When WSe2 (monolayer, P63/mmc) is measured, the hole mass is 0.45 m_e (monolayer, temperature dependence of Shubnikov-de Haas oscillation amplitude). Calculations on 2H-WSe2 with GFN1-xTB (tight binding) yield a directionally averaged hole effective mass (harmonic mean) of 0.771 m_0.

Calculations on a sheet of NbSe2 (two layers, turned 180°, Se over Nb) with rev-vdW-DF2 yield a work function Φ of 5.8 eV.

With revPBE, we obtain for CaPbCl4 [R-3m] (1 + 1 superlattice) a computed band-gap energy of 4.1 eV.

Calculations on Hf2Zr2CN3 [C2/m] (periodic 2/2 multilayer) with GGA-PBE yield an atomic volume of 12 Å3/atom.